First-principles data

TaMoS3Se in P3m1 / LDA / near-Fermi-level density of states (DOS, window half-width ≈ 0.4 eV) 0.359 states/eV per atom
CoPt2Si6 in Immm / PBE / near-Fermi-level density of states (DOS, window half-width ≈ 0.4 eV) 0.177 states/eV per atom
TiO in P-62m, Pb substituting for Ti (6-fold site), 16.7% Pb / PBEsol / near-Fermi-level density of states (DOS, window half-width ≈ 0.4 eV) 0.368 states/eV per atom
hcp elemental magnesium in P63/mmc, #194 / PBEsol / near-Fermi-level density of states (DOS, window half-width ≈ 0.4 eV) 0.388 states/eV per atom / unscreened plasma energy averaged over polarisation directions 7.731 eV / intraband plasma frequency ω_p (E ∥ ab) 7.547 eV / Drude plasma energy ħω_p along the c axis 8.086 eV / direction-averaged resistivity scaling figure of merit (ρ_0λ) 9.484 10⁻¹⁶ Ω m² / ρλ perpendicular to the c-axis 9.799 10⁻¹⁶ Ω m²
fcc aluminium / PW91 / near-Fermi-level density of states (DOS, window half-width ≈ 0.4 eV) 0.403 states/eV per atom / unscreened plasma energy averaged over polarisation directions 12.44 eV / direction-averaged resistivity scaling figure of merit (ρ_0λ) 5.038 10⁻¹⁶ Ω m²; vs experiment: plasma energy 14.8 eV, product of resistivity and mean free path 7.6 10⁻¹⁶ Ω m² (single crystal, by Fuchs' model, residual resistivity against thickness)
trigonal HfNbCrN3 in P3m1, #156 / PBE / near-Fermi-level density of states (DOS, window half-width ≈ 0.4 eV) 0.294 states/eV per atom
Pd2PtAu2Ag in Amm2 / PBEsol / near-Fermi-level density of states (DOS, window half-width ≈ 0.4 eV) 0.597 states/eV per atom / formation energy referenced to the Amm2 phases of Pt3Au2Ag and Pd3Au2Ag -0.030 meV per atom
Co4IrPtNi2Si8 in Cm / PBE / near-Fermi-level density of states (DOS, window half-width ≈ 0.4 eV) 0.310 states/eV per atom / formation energy referenced to the Pm phases of Co2PtNiSi4 and Co2IrNiSi4 -1.089 meV per atom
NaCl-type lanthanum monoarsenide, neutral interstitial O, 32-atom simulation cell / vdW-DF / near-Fermi-level density of states (DOS, window half-width ≈ 0.4 eV) 0.114 states/eV per atom
MoB2 in P63/mmc / LDA / near-Fermi-level density of states (DOS, window half-width ≈ 0.4 eV) 0.277 states/eV per atom
monoclinic VW2Ge3Si3 in Cm, #8 / PBEsol / near-Fermi-level density of states (DOS, window half-width ≈ 0.4 eV) 0.294 states/eV per atom
VMoN2 in P3m1, Fe substituting for V (site 1 of 2), 12.5% Fe / PBEsol / near-Fermi-level density of states (DOS, window half-width ≈ 0.4 eV) 0.452 states/eV per atom / spin polarisation near the Fermi level 6.26 % / total spin magnetic moment of the cell 1.742 μB / maximum atom-resolved spin moment 1.969 μB
SnGe in F-43m / LDA / near-Fermi-level density of states (DOS, window half-width ≈ 0.4 eV) 0.069 states/eV per atom
tetragonal PdCoSi4 in P4/mmm, #123, Cu replacing Pd, substitution level 1/4 / PBE / near-Fermi-level density of states (DOS, window half-width ≈ 0.4 eV) 0.242 states/eV per atom
tetragonal MgPd6Au in P4/mmm, #123, Fe replacing Pd (next to 4 Au and 8 Pd), substitution level 1/24 / PBEsol / near-Fermi-level density of states (DOS, window half-width ≈ 0.4 eV) 0.872 states/eV per atom / spin polarisation near the Fermi level -8.28 % / total spin magnetic moment of the cell 4.396 μB / maximum atom-resolved spin moment 3.229 μB
orthorhombic ordered Ta0.5Nb0.5N in Pmm2, #25, neutral missing Ta atom, 32-atom simulation cell / PBE / near-Fermi-level density of states (DOS, window half-width ≈ 0.4 eV) 0.238 states/eV per atom
L12 NiPt3 / r2SCAN / near-Fermi-level density of states (DOS, window half-width ≈ 0.4 eV) 1.193 states/eV per atom / spin polarisation near the Fermi level -42.43 % / maximum atom-resolved spin moment 0.991 μB
orthorhombic WCuAl4 in Cmme, #67 / r²SCAN+SOC / near-Fermi-level density of states (DOS, window half-width ≈ 0.4 eV) 0.398 states/eV per atom
orthorhombic FePtNi2 in Cmmm, #65, neutral missing Fe atom, 32-atom simulation cell / PBEsol / near-Fermi-level density of states (DOS, window half-width ≈ 0.4 eV) 1.014 states/eV per atom / spin polarisation near the Fermi level -50.48 % / total spin magnetic moment of the cell 33.47 μB / maximum atom-resolved spin moment 3.005 μB
hexagonal ordered W0.5Mo0.5OS in P-6m2, #187, -1% biaxial strain in the (0001) plane, indexed on the ordered cell / r2SCAN / near-Fermi-level density of states (DOS, window half-width ≈ 0.4 eV) 0.130 states/eV per atom
orthorhombic Zr2CSi in Pmc21, #26 / r2SCAN / near-Fermi-level density of states (DOS, window half-width ≈ 0.4 eV) 0.284 states/eV per atom
orthorhombic ordered VAs0.5P0.5 in Amm2, #38 / WC / near-Fermi-level density of states (DOS, window half-width ≈ 0.4 eV) 0.688 states/eV per atom
TiVGe2Si2 in F222 / PBEsol / near-Fermi-level density of states (DOS, window half-width ≈ 0.4 eV) 0.383 states/eV per atom
trigonal InGaBAs3 in P3m1, #156 / LDA / near-Fermi-level density of states (DOS, window half-width ≈ 0.4 eV) 0.075 states/eV per atom